| crystal | space group | case | functional | remark | result | measured |
|---|---|---|---|---|---|---|
| NiRhIn2 | Fm-3m | - | r2SCAN+rVV10 | - | shear modulus 30.7 GPa; Young's modulus 86.6 GPa | - |
| Be6SiO8 | Pnma | - | DFT-r2SCAN | - | formation energy -2.95 eV per atom | - |
| lithium rhenate(VII) | I41/a | - | r2SCANh | - | electronic permittivity 2.95; lowest optical vibration at Γ 66 cm⁻¹; highest vibration at Γ, with the longitudinal shift 1014 cm⁻¹ | - |
| nickel(II) dichromate | P21 | - | r2SCAN+U | - | formation energy -1.53 eV per atom | - |
| CaLu2O4 | Fd-3m | - | DFT-r2SCAN | - | volume 14.9 Å³ per atom | CaLu2O4 (Pnma): volume = 13.29 Å³/atom (diffraction) |
| KNbMo2Si6N12 | P63/mcm | - | DFT-r2SCAN | - | shear modulus 61 GPa; Young's modulus 156 GPa | - |
| CsNbWO6 | Cc | - | DFT-r2SCAN | - | bulk modulus 102 GPa | - |
| ZnIn2Mo3N6 | R3m | - | r2SCAN+rVV10 | - | formation energy -0.37 eV per atom | - |
| MgIn2O4 | R3m | - | DFT-r2SCAN | - | density 5.81 g/cm³; energy above competing phases 100 meV/atom; cohesive energy 4.62 eV/atom | - |
| NaLiBeF4 | Pnma | - | DFT-r2SCAN | - | bulk modulus 48 GPa | - |
| ScTi2Os3 | P4/mmm | (001) surface | DFT-PBEsol | - | work function 2.58 eV | - |
| Sr2Bi2CuTi3O12 | C2 | - | DFT-r2SCAN | - | formation energy -2.60 eV per atom | - |
| Co2Ni5Pd | P4/mmm | - | DFT-r2SCAN | - | net magnetic moment 1.01 μB per atom | - |
| Zr2O3S | P4/nmm | - | r2SCAN+rVV10 | - | net magnetic moment 0.00 μB per atom | - |
| LiDy2TaO6 | P21/c | - | r2SCAN+rVV10 | - | shear modulus 65 GPa; Young's modulus 167 GPa | - |
| Bi2NiO6 | Pbcn | - | r2SCAN+U | - | net magnetic moment 0.00 μB per atom | - |
| Ce2CdN2Se2 | P42/nmc | - | DFT-r2SCAN | - | calculated band gap 1.10 eV | - |
| LiGaN | P-3m1 | - | DFT-r2SCAN | - | density 4.74 g/cm³; energy above competing phases 65 meV/atom; cohesive energy 3.62 eV/atom | - |
| CdZnGe2As4 | I-4 | - | DFT-r2SCAN | - | lattice thermal conductivity in its best direction at 300 K by the Boltzmann equation in r2SCAN 10.34 W/(m K) | - |
| Sc4ON3 | Pm-3m | - | DFT-r2SCAN | - | resistivity at 300 K of a square wire 8 nm wide in r2SCAN 29.3 μΩ cm; product of density and phonon-limited resistivity at 300 K 53.2 μΩ cm g/cm³ | - |
| Ba4In2Te2Se5 | P4/mbm | - | perturbation theory (r2SCAN) | - | electronic permittivity, as AMSET was given it 6.3 | - |
| Tm2CrSbO7 | Imma | temperature: 300 | r2SCAN+U | without scattering by spins | lattice thermal conductivity in its best direction at 300 K by the Boltzmann equation in r2SCAN+U 2.71 W/(m K); mean lattice thermal conductivity with one isotope of each element at 300 K by the Boltzmann equation in r2SCAN+U 2.37 W/(m K); lattice thermal conductivity along a at 300 K by the Boltzmann equation in r2SCAN+U 2.71 W/(m K); lattice thermal conductivity along b at 300 K by the Boltzmann equation in r2SCAN+U 2.12 W/(m K); lattice thermal conductivity along c at 300 K by the Boltzmann equation in r2SCAN+U 2.28 W/(m K) | - |
| TlIn3S3 | Pnnm | temperature: 300, bands: hse06, carriers: electrons, doping: 19 | r2SCAN's bands fitted to HSE06's (with spin-orbit coupling) | - | band gap of the bands used, in HSE06 with spin-orbit coupling 1.39 eV | - |
| Ti2InO | P63/mmc | spin-orbit: if heavy | anisotropic Eliashberg theory in r2SCAN | - | superconducting temperature by anisotropic Eliashberg theory in r2SCAN, with any correction for spin-orbit coupling 15.4 K | - |